Formula, Symmetry, Case, measured, Method, Atomic volume [Å^3/atom]
MoCr5, Cmmm, -, -, r²SCAN, 12.0
rock-salt InP, -, -, InP (F-43m): volume 25.27 Å³/atom (diffraction), SOGGA, 20.0
Nb2ZrTiSi4, Pm, -, -, GGA-PBEsol, 15.5
rock-salt KBr, No. 225, -, volume 35.69 Å³/atom (diffraction), WC, 35.6
Pt2Mo-type MoNi2, -, -, -, HSE12s, 11.8
ZrCuSiAs-type LaZnAsO, No. 129, -, -, LDA+U, 17.9
SnS2, No. 122, -, -, TPSSh, 30.5
MoCoRhGa, No. 123, 2/2 SL, -, GGA-PBEsol, 13.1